PET-OMat-S (machine-learned potential) gives NiAl2 in C2/m a volume of 13 Å³ per atom.
revPBE gives Hf1 O6 Sr2 Ti1 in I4/m (remark: doubtful: it includes the strain energy of another functional's geometry) an energy of formation of -3.1 eV per atom.
rigid-ion Morse (force field) predicts that Mg3 O8 Si2 Zn1 in Pmc2₁ has a bulk modulus of 123 GPa.
DFT (PBE) gives AlB2-type ZrB2 in P6/mmm a volume of 10 Å³ per atom. In the lab, it shows a volume of 10.18 Å³/atom (diffraction).